Calculated properties

When CaBr2 (Pnnm) is measured, the volume is 32.74 Å³/atom (diffraction). With r²SCAN+D3, we obtain for CaCl2-type CaBr2 in Pnnm a volume of 32.2 Å³ per atom. With vdW-DF3-opt2, we obtain for fcc Pt a magnetic moment per atom of 0.00 μB/atom. Experiment gives MnS (Fm-3m) a formation enthalpy of -214 kJ/mol (298 K, thermochemical tables). With BEEF-vdW, we obtain for rock salt MnS a formation energy of -0.72 eV/atom. In the lab, TiC (Fm-3m) shows a volume of 10.13 Å³/atom (diffraction). With HSE06+D3, we obtain for cubic TiC a volume of 9.6 Å³ per atom. With rVV10, we obtain for YTe3 in Cmcm a volume of 31.4 Å³ per atom. As measured, CaF2 (Fm-3m) has a zone-centre LO phonon of 463 cm⁻¹ (infrared absorption). With HSE06+D3, we obtain for CaF2 in Fm-3m a maximum Gamma-point phonon wavenumber with the LO-TO correction of 483 1/cm and a longitudinal-optical (LO) phonon frequency at the Brillouin zone center of 483 1/cm. In experiments on V2AlC (P63/mmc), the formation enthalpy is -188 kJ/mol, or -0.488 eV per atom (give or take 0.037, at 298 K, from a reaction's equilibrium temperature). With HSE06+D3, we obtain for V2AlC MAX phase in P6_3/mmc a formation energy of -0.62 eV/atom. With r²SCAN+D3, we obtain for CaCu5-type LaNi5 in P6/mmm a magnetic moment per atom of 0.29 μB/atom. In experiments on TlBr (Pm-3m), the bulk modulus is 22.46 GPa. With HSE06 hybrid DFT, we obtain for CsCl-type TlBr in Pm-3m a K0 of 20 GPa. Calculations on Rb3Ta2AsS11 in Cc with r2SCAN meta-GGA yield a cohesive energy per atom of 4.15 eV/atom. Experiment gives MgWO4 (P2/c) a formation enthalpy of -1516 kJ/mol, or -2.619 eV/atom (298 K). Calculations on wolframite-type MgWO4 in P2/c with vdW-DF3-opt2 yield a formation energy of -2.64 eV/atom. Measurements on Ba2ZrS4 (I4/mmm) find a = 4.854, c = 15.911 Å (single crystal, 100 K, single-crystal X-ray diffraction). Calculations on Ba2ZrS4 in I4/mmm with vdW-DF3-opt2 yield an a-axis length of 4.946 Å and a unit cell dimension c of 15.694 Å. As measured, NiS2 (Pa-3) has a volume of 15.24 Å³/atom (135 K, diffraction). Calculations on vaesite (NiS2) with optB86b-vdW yield a volume of 14.7 Å³ per atom. When Ba4Ru3O10 (Cmce) is measured, the bulk modulus is 113.3 GPa (X-ray diffraction to 5.4 GPa). Calculations on Ba4Ru3O10 in Cmce with r²SCANh yield a K0 of 111 GPa. Calculations on NaH in Fm-3m with GGA-PBEsol yield a calculated minimum direct energy gap of 4.51 eV. In experiments on Ir (Fm-3m), the shear modulus is 214 GPa, the Young's modulus is 517 GPa (polycrystal, annealed), the Poisson's ratio is 0.2495 (cubic, 298 K), the C11 is 600 GPa (single crystal, 294 K) and the C12 is 242 GPa (single crystal, 300 K). Calculations on fcc Ir in Fm-3m with AM05 yield an isotropic modulus of rigidity of 250 GPa, an isotropic Young's modulus of 618 GPa, a Poisson's ratio of a randomly oriented polycrystal of 0.239, a C11 of 658 GPa, a C12 of 264 GPa and a C13 of 264 GPa.